Calculated properties

| formula | space group | system | theory | remark | result | observed |
|---|---|---|---|---|---|---|
| HfZr2SiO8 | P-42m | - | DFT-PBEsol | - | calculated min. direct gap 3.846 eV | - |
| anatase (TiO2) | - | uniaxial [110] strain of +0.5% | WC | - | calculated min. direct gap 2.387 eV | unstrained TiO2 (anatase, I41/amd): smallest direct gap 3.98 eV (experiment quoted from earlier work) |
| AlB2P2As | I-4m2, no. 119 | +2% isotropic strain within the (001) plane | evGW0@r2SCAN | - | calculated energy band gap 1.57 eV | - |
| HgMg2S2Se | R3m, no. 160 | - | DFT-PBEsol | - | atomic volume 24.6 Å3/atom | - |
| zircon ScVO4 | - | - | r2SCAN+D3(BJ)-ATM | without LO-TO splitting | highest Γ-point phonon frequency 944 cm-1 | highest zone-centre phonon 914.2 cm⁻¹ (powder, Raman) |
| Na2CdSnSe4 | I-4, no. 82 | using the Na2CdSnS4 cell parameters | DFT-r2SCAN | - | calculated min. direct gap 2.090 eV | - |
| SrAg2GaSn | I4mm, no. 107 | using the SrAg2GaGe cell parameters | DFT-r2SCAN | - | DOS near EF (about ±0.2 eV) 0.371 states/eV per atom; intraband plasma frequency ωp (isotropic average) 5.786 eV; Drude plasma frequency for light polarized in the basal plane 5.155 eV; ωp ∥ c 6.878 eV; directionally averaged resistivity–mean free path product 13.65 10⁻¹⁶ Ω m²; basal-plane ρλ 15.83 10⁻¹⁶ Ω m² | - |
| Pb2H2O2ClBr | P3m1, no. 156 | - | DSH | - | calculated energy band gap 4.91 eV | - |
| Mg2NbPd3 | P4/mmm, no. 123 | +1% isotropic strain within the (100) plane | MACE-MPA-0 (machine-learned potential) | - | strain energy Es 1.985 meV/atom; average in-plane stress (σxx + σyy)/2 (tensile > 0) 1.967 GPa | - |
| BaCdH2O2F2 | Pm, no. 6 | - | SevenNet-0 (machine-learned potential) | without LO-TO splitting | highest Γ-point phonon frequency 3457 cm-1 | - |
| OII-HfO2 | - | +1.2% isotropic strain within the (001) plane | DFT-PBEsol | - | εs 28.7 | unstrained HfO2 (phase not stated): static permittivity 25 (298 K) |
| ZnSiN2 | P3m1, no. 156 | - | mTASK | - | hole effective mass mh* harmonically averaged over directions 0.769 mₑ | - |